DFT results

Task: estimate the DFT-PBE result for CoZn (P6/mmm) (FM ordering).
Answer: net magnetic moment 0.63 μB/atom

Task: estimate the DFT-PBEsol result for BIn2P3 (P3m1).
Answer: volume 20.6 Å³/atom

Task: estimate the PBE0@PBE result for a sheet of BN.
Answer: calculated band gap 6.33 eV

Q: What does DFT-PBEsol give for CNNbZr (P4/mmm) (8 GPa)?
A: The density of states at the Fermi level is 0.339 states/eV per atom and the mean Fermi velocity is 8.112 10⁵ m/s.

Task: estimate the DFT-PBE result for Li2HfWO6 (R3).
Answer: formation energy -2.60 eV/atom

Q: What does DFT-PBEsol give for CoCuNi2 (Cmmm)?
A: The density of states within about 0.2 eV of the Fermi level is 1.207 states/eV per atom, the mean Fermi velocity is 2.358 10⁵ m/s, the spin polarisation near the Fermi level is -70.18 % and the largest spin moment on one atom is 1.608 μB.

Q: What does DFT-PBE give for gallium antimonide (Immm)?
A: The density is 6.622 g/cm³, the mean distance to the nearest neighbour is 2.884 Å, the lattice constant a is 3.161 Å, the lattice constant b is 5.268 Å, the lattice constant c is 5.767 Å and the shortest distance from Ga to another atom is 2.884 Å.
In the lab, GaSb (zincblende, F-43m) shows a density of 5.6 g/cm³ (300 K).

Q: What does vdW-DF give for ordered Hf0.5Zr0.5O2 (R-3m)?
A: The hole mass (harmonic mean over directions) is 0.731 m_e.

Task: estimate the DFT (LDA) result for GeSi2 (Imm2) (at 1 GPa).
Answer: volume 20.0 Å³/atom

Task: estimate the MACE-MPA-0 (machine-learned potential) result for ordered Zr0.5Ti0.5N (P4/mmm) (ε_biax = +2.25% in the (100) plane, all other strains zero).
Answer: energy relative to the unstrained cell 19.60 meV/atom and mean in-plane stress, positive in tension 12.03 GPa

Q: What does DFT-r2SCAN give for B2 AgSc (Pm-3m)?
A: The volume is 20.0 Å³/atom.
As measured, it has a volume of 19.86 Å³/atom (diffraction).

Q: What does PET-OMat-S (machine-learned potential) give for In3PAs2 (P3m1) (remark: without LO-TO splitting)?
A: The highest zone-center phonon frequency is 291 cm-1.